- In2 S2 Se1 (Immm): hybrid DFT (HSE06) volume 25 Å³/atom
- Be3 Se4 Zn1 (P-43m), at a pressure of 10 GPa: DFT-PBEsol volume 16 Å³/atom
- GaCl2I (C2/m), at 4.5 GPa: r²SCAN+D3(BJ) volume 27 Å³/atom
- Hf3C2N (P-3m1): r²SCAN+SOC volume 12 Å³/atom
- Al1 B2 Ga1 In2 P6 (P1): PET-OMat-S (machine-learned potential) volume 19 Å³/atom
- zinc-blende beryllium telluride, +0.75% uniaxial deformation along [001]: DFT-PBEsol volume 22 Å³/atom
- Cu1 Lu1 Si1 (P6_3mc), (0001)-plane biaxial strain: +3%: WC volume 17 Å³/atom [lab value: unstrained Cu1 Lu1 Si1 (P63/mmc): volume = 17.33 Å³/atom (diffraction)]
- In7 N1 P6 (R3m): DFT-PBEsol volume 24 Å³/atom